{"formula": "V3Zn6Al2Ga", "sg": "C2/m", "case": "at 2 GPa", "xc": "HISS", "volume [Å3/atom]": 14}
{"formula": "Y2RuNiZn", "sg": "Imm2", "case": "+1% biaxial strain in the (001) plane", "xc": "MACE-MPA-0 (machine-learned potential)", "volume [Å3/atom]": 20}
{"formula": "Sr4Mn4SnGe3", "sg": "I4mm", "xc": "PET-OMat-S (machine-learned potential)", "remark": "not the ground state", "volume [Å3/atom]": 25}
{"formula": "HfRu2Si2", "sg": "I4/mmm", "xc": "HSE06", "volume [Å3/atom]": 15}
{"formula": "TaNb3C4", "sg": "Pm-3m", "xc": "PBEsol", "volume [Å3/atom]": 11}
{"formula": "Pt3Au2", "sg": "P-3m1", "case": "+2% biaxial strain in the (11-20) plane", "xc": "HSE06", "volume [Å3/atom]": 16}
{"formula": "Sc2SbP", "sg": "P63/mmc", "xc": "LDA", "volume [Å3/atom]": 21}
{"formula": "In2Ga2AsSb3", "sg": "Pmm2", "case": "-1% biaxial strain in the (100) plane", "xc": "r2SCAN", "volume [Å3/atom]": 30}
{"formula": "In5N2As3", "sg": "R3m", "case": "at 3 GPa", "xc": "r2SCAN+SOC", "volume [Å3/atom]": 22}
{"formula": "VWTiRu", "sg": "F-43m", "xc": "PBEsol", "volume [Å3/atom]": 14}
{"formula": "Pt5Au", "sg": "P4/mmm", "xc": "r2SCAN", "volume [Å3/atom]": 16}
{"formula": "L12 ZrPt3", "sg": "Pm-3m", "xc": "MACE-MPA-0 (machine-learned potential)", "volume [Å3/atom]": 17, "lab value": "volume 15.88 Å³/atom (diffraction)"}
{"formula": "CsCl-type InLa", "sg": "Pm-3m", "xc": "HISS", "volume [Å3/atom]": 31}
{"formula": "CdZn5S4Se2", "sg": "P3m1", "xc": "HSE06", "volume [Å3/atom]": 22}
{"formula": "SrCa2O3", "sg": "P-3m1", "case": "at 6 GPa", "xc": "r2SCAN", "volume [Å3/atom]": 14}
{"formula": "LuScTe2BrCl", "sg": "Pmm2", "case": "-3% biaxial strain in the (001) plane", "xc": "r2SCAN+rVV10", "volume [Å3/atom]": 30}
{"formula": "AlIn3P3Sb", "sg": "Pm", "case": "-2.4% uniaxial strain along [100]", "xc": "PBEsol", "volume [Å3/atom]": 26}
{"formula": "ZnRhF6", "sg": "R-3", "case": "+2.4% biaxial strain in the (0001) plane", "xc": "PBEsol", "volume [Å3/atom]": 13}
{"formula": "TiZr3SeTe7", "sg": "Pm", "xc": "HSE06+D3(BJ)", "volume [Å3/atom]": 26}
{"formula": "YCu2Ga2", "sg": "I4/mmm", "xc": "N12", "volume [Å3/atom]": 17}
{"formula": "SeP2O6F2", "sg": "P-3", "xc": "SevenNet-l3i5+D3(BJ) (machine-learned potential)", "volume [Å3/atom]": 13}
{"formula": "Ba3SrSi2S8", "sg": "C2", "xc": "r2SCAN+SOC", "volume [Å3/atom]": 28}
{"formula": "In4Al2AsSb5", "sg": "P3m1", "case": "+2% biaxial strain in the (0001) plane", "xc": "HISS", "volume [Å3/atom]": 32}
{"formula": "Na2BiInS4", "sg": "P2/m", "xc": "PBEsol", "volume [Å3/atom]": 22}
{"formula": "Nb2NiSi2", "sg": "Immm", "xc": "SevenNet-0 (machine-learned potential)", "volume [Å3/atom]": 14}
{"formula": "gadolinium orthoaluminate (GdAlO3)", "sg": "R-3c", "xc": "SevenNet-0 (machine-learned potential)", "volume [Å3/atom]": 11, "lab value": "GdAlO3 (Pnma): volume 10.38 Å³/atom (295 K, diffraction)"}
{"formula": "SrCu2Zn", "sg": "R-3m", "xc": "SevenNet-l3i5 (machine-learned potential)", "volume [Å3/atom]": 21}
{"formula": "FeNi3", "sg": "I4/mmm", "xc": "r2SCAN", "volume [Å3/atom]": 11, "lab value": "FeNi3 (Pm-3m): volume 11.14 Å³/atom (diffraction)"}
{"formula": "ScRhNiHg", "sg": "F-43m", "xc": "HSEsol", "volume [Å3/atom]": 15}
{"formula": "CdZn3S3Te", "sg": "P3m1", "case": "-0.75% uniaxial strain along [1-100]", "xc": "r2SCAN", "volume [Å3/atom]": 23}
{"formula": "PtPdCu6", "sg": "P4/mmm", "xc": "MACE-MPA-0 (machine-learned potential)", "volume [Å3/atom]": 13}
{"formula": "TiPtRu2", "sg": "P4/mmm", "xc": "PBEsol", "volume [Å3/atom]": 14}